First-principles data

Cu-Co-Al compound CuCoAl (space group Pmmm), in the CuRhAl lattice
functional: PET-OMat-S (machine-learned potential)
compression modulus: 59 GPa

NbP4 (niobium phosphide) (space group P4/mmm)
functional: MACE-MPA-0 (machine-learned potential)
compression modulus: 131 GPa

Ba2SnAs2 (barium tin arsenide) (space group Cmc2_1)
functional: MACE-MPA-0 (machine-learned potential)
compression modulus: 33 GPa

Cd2SSe (space group P3m1), in the Hg2SSe lattice
functional: PET-OMat-S (machine-learned potential)
compression modulus: 41 GPa

TiMoN2 (titanium molybdenum nitride) (space group P6_3/mmc)
functional: DFT (r2SCAN)
compression modulus: 325 GPa

W4Cr3 (space group C2/m)
functional: MACE-MPA-0 (machine-learned potential)
compression modulus: 306 GPa

Sr3Zr2RuO9 (strontium zirconium ruthenium oxide) (space group P4/mmm)
functional: MACE-MPA-0 (machine-learned potential)
compression modulus: 154 GPa

L12 AuAg3 (space group Pm-3m)
functional: DFT-PBEsol
compression modulus: 133 GPa

w-BN
functional: DFT-PBEsol
compression modulus: 385 GPa
experiment: bulk modulus 410 GPa (wurtzite)

Mg3Cd5Te8 (magnesium cadmium telluride) (space group Amm2), Amm2 atomic arrangement with 54% mixed pairs
functional: PET-MAD-S 1.6+D3(BJ) (machine-learned potential)
compression modulus: 39 GPa

InGaAsSb (space group Pmm2)
functional: PET-OMAD-S (machine-learned potential)
compression modulus: 50 GPa

InTe (indium telluride) (space group R3m), in the InSe lattice
functional: PBE+D3(BJ)
compression modulus: 61 GPa
experiment: InTe (I4/mcm): bulk modulus 28.7 GPa (high-pressure diffraction)

BaSrZr2O6 (space group Pmm2)
functional: MACE-MPA-0 (machine-learned potential)
compression modulus: 143 GPa

ZrSi5N8 (space group Pm)
functional: GFN1-xTB (tight binding)
compression modulus: 153 GPa

Ge3Si7 (space group I-4m2)
functional: GFN1-xTB (tight binding)
compression modulus: 82 GPa

MoZr5N6 (molybdenum zirconium nitride) (space group P-6m2)
functional: PET-OMAD-S (machine-learned potential)
compression modulus: 245 GPa

Ag
functional: DFT-PBEsol
compression modulus: 120 GPa
experiment: bulk modulus 104 GPa (fcc)

BaSbPO2 (space group P4/mmm)
functional: DFT-PBEsol
compression modulus: 93 GPa

L12 NbRu3 (space group Pm-3m)
functional: MACE-MPA-0 (machine-learned potential)
compression modulus: 248 GPa

Hf4ZrCN4 (space group R3m)
functional: PET-MAD-S 1.6 (machine-learned potential)
compression modulus: 220 GPa

HfSiC2 (space group P3m1)
functional: DFT-PBEsol
compression modulus: 177 GPa

SnCSi6 (space group R3m)
functional: DFT-PBE
compression modulus: 92 GPa

BaCdF4 (barium cadmium fluoride) (space group R-3m)
functional: PET-MAD-S 1.6 (machine-learned potential)
compression modulus: 76 GPa

Mg2Si (magnesium silicide) (space group Fm-3m)
functional: DFT (LDA)
compression modulus: 60 GPa
experiment: bulk modulus 55 GPa